{"compound": "TiSiC2", "space_group": "P-4m2", "system": "+2% uniaxial strain along [001]", "method": "evGW0@r2SCAN", "calculated energy gap [eV]": 0.89}
{"compound": "trigonal InAl₃SbAs₃", "space_group": "P3m1", "method": "DFT-LDA", "calculated energy gap [eV]": 0.33}
{"compound": "ZrTiCo2Cu2In2", "space_group": "P-4m2", "system": "+1.6% biaxial strain in the (110) plane", "method": "DFT (PBEsol)", "calculated energy gap [eV]": 0.00}
{"compound": "zinc-blende MgTe", "method": "WC", "calculated energy gap [eV]": 2.29, "experimental value": "band gap = 3.5 eV (quoted in the Experimental column of Table 1)"}
{"compound": "rutile SnO₂", "space_group": "P4₂/mnm", "method": "HSE12s", "calculated energy gap [eV]": 3.61, "experimental value": "band gap = 3.7 eV (rutile)"}
{"compound": "orthorhombic B₂NP", "space_group": "Pmn2₁", "system": "+5.4% shear strain between [100] and [010]", "method": "DFT (PBEsol)", "calculated energy gap [eV]": 0.00}
{"compound": "rhombohedral CdAlAsTe", "space_group": "R3m", "method": "PBEsol+D3(BJ)", "calculated energy gap [eV]": 0.28}
{"compound": "rhombohedral MgZn₆O₇", "space_group": "R3m", "method": "HSE06 hybrid DFT", "calculated energy gap [eV]": 2.60}
{"compound": "rhombohedral HgHfN₂", "space_group": "R3̄m", "method": "DFT-LDA", "calculated energy gap [eV]": 0.52}
{"compound": "tetragonal LiO", "space_group": "P4₂/mnm", "system": "at 3 GPa", "method": "r2SCAN meta-GGA", "calculated energy gap [eV]": 3.89, "experimental value": "LiO (P63/mmc) at ambient pressure: optical gap = 3.0 eV (powder, 295 K, UV/Vis diffuse reflectance)"}
{"compound": "orthorhombic Lu₂InF₇", "space_group": "Cmmm", "method": "HSE06 hybrid DFT", "calculated energy gap [eV]": 5.12}
{"compound": "monoclinic Ti₂Pt₃", "space_group": "C2/m", "method": "PBEsol+DMFT", "calculated energy gap [eV]": 0.00}